DFT results

We ran PBEsol on BaNa2GeSSe3 (Cmm2) and found that its heat of formation is -1.12 eV atom⁻¹.
We ran MACE-MPA-0 (machine-learned potential) on La3Cd4 (Immm) and found that its lowest optical phonon frequency at Γ (imaginary shown as negative) is 30.33 cm^-1.
When MgTiCl6 (P-3) is calculated with PET-OMAD-S (machine-learned potential), the V/N is 24.3 Å³/atom.
When Li2HgSiS2Se2 (Ama2) is calculated with HSE06, the heat of formation is -0.88 eV atom⁻¹.
When Zr2Se3Te (C2/m) (+0.5% [010] uniaxial strain) is calculated with r2SCAN+D3(BJ), the ΔE vs. the undeformed cell is 0.169 meV per atom and the applied uniaxial stress (σ > 0 for tension) is 0.482 GPa.
We ran PBEsol on Ru4Si3Ge (R3) and found that its V/N is 13.2 Å³/atom.
We ran HSE06 on CdCN2 (R-3m) (-1.6% (0001) biaxial strain) and found that its out-of-plane strain ε_⊥ for the (0001) orientation is 0.954 %.
We ran r²SCAN on Ag5FCl4 (I4/mmm) (+1.2% (001) biaxial strain) and found that its out-of-plane strain ε_⊥ for the (001) orientation is -1.102 %.
We ran r²SCAN on K2Hf2O5 (C2/m) and found that its mean Hf-site bond distance (CN = 5) is 2.028 Å.
When C6H8N10O10 (P-1) ((001)-plane biaxial strain: +1%, cell clamped out of plane) is calculated with r2SCAN+D3(BJ), the ΔE vs. the undeformed cell is 0.374 meV per atom and the average in-plane stress (σ_xx + σ_yy)/2 (tensile > 0) is 0.611 GPa.
When MgPd4Au4 (I4/mmm) is calculated with PET-OMat-S (machine-learned potential), the lowest optical phonon frequency at Γ (imaginary shown as negative) is 73.56 cm^-1.
We ran rev-vdW-DF2 on Al6Se5S (P3m1) and found that its electron band mass is 0.45 m_0.
We ran MS-PBEl on Au2HPSe4 (P1) and found that its computed direct gap E_g,dir is 1.677 eV.
When GaAl5P4N2 (Cm) is calculated with HSE06@PBE, the computed band gap is 1.03 eV.
We ran r²SCAN on Y2Ni3RhB4C2 (C222) and found that its V/N is 11.1 Å³/atom.
When LaWO4 (I41/a) is calculated with PBEsol, the V/N is 13.9 Å³/atom.
We ran B1WC on TiS3 (Cmcm) and found that its computed band gap is 1.07 eV. In experiments on TiS3 (P21/m), the optical gap is 1.07 eV (at an unstated temperature, from the photocurrent's spectrum, on interconnected ribbons).
When K2FeF5 (P4/mmm) is calculated with r²SCAN, the magnetization M is 0.00 μ_B/atom.
When As2O3 (R3m) (-1% [1-100] uniaxial strain) is calculated with r2SCAN+D3(BJ), the computed band gap is 3.73 eV. As measured, unstrained As2O3 (monoclinic, P21/c) has a band gap of 4.0 eV.
We ran r2SCAN+D3(BJ) on Pd3TaTeSe7 (Pm) (+1.2% [001] uniaxial strain) and found that its V/N is 21.9 Å³/atom.
When Pb2Cd2SnSe5 (P-1) is calculated with PET-MAD-S 1.6 (machine-learned potential), the V/N is 26.4 Å³/atom.
When Ta5In11 (P4mm) is calculated with r²SCAN, the DOS near E_F (about ±0.4 eV) is 0.480 states/eV per atom.
We ran TASK on Ge6SnSi3C6 (Pm) and found that its electron band mass is 0.27 m_0.
We ran HSE06 on infinite-layer SrCuO2 (+1.5% [001] uniaxial strain) and found that its V/N is 13.3 Å³/atom.
We ran HSE06 on La2O2Te (I4/mmm) and found that its computed direct gap E_g,dir is 3.085 eV.
We ran MACE-MPA-0 (machine-learned potential) on Fe3Zn (I4/mmm) (remark: doubtful: it relaxed to a cell whose proportions differ from the given one's by over 8%) and found that its modulus of rigidity (Hill average) is 42.77 GPa, its E_Hill is 116.6 GPa, its energy per atom referenced to the Fm-3m structure is -1.54 meV per atom and its ν (Hill average) is 0.363.
When Sc2H2FBr3 (P3m1) is calculated with BEEF-vdW, the V/N is 18.4 Å³/atom.
When Y2IrCo3 (R-3m) is calculated with r2SCAN+rVV10, the magnetization M is 0.66 μ_B/atom.
We ran HSE06 on CuAgPO3 (Pc) and found that its computed band gap is 2.32 eV.
When HfZr2Se6 (P-31c) (+2% biaxial strain in the (0001) plane, other dimensions held) is calculated with HSE06+D3(BJ), the computed band gap is 1.15 eV.
When NbAu2 (P6/mmm) ((11-20)-plane biaxial strain: -4.5%, cell clamped out of plane) is calculated with r²SCAN, the average nearest-neighbor distance is 2.612 Å, the shortest bond length from Au to its first coordination sphere is 2.605 Å and the d_max from Au to its first coordination shell is 2.975 Å.
We ran WC on In2Se (Pn-3m) and found that its V/N is 48.3 Å³/atom.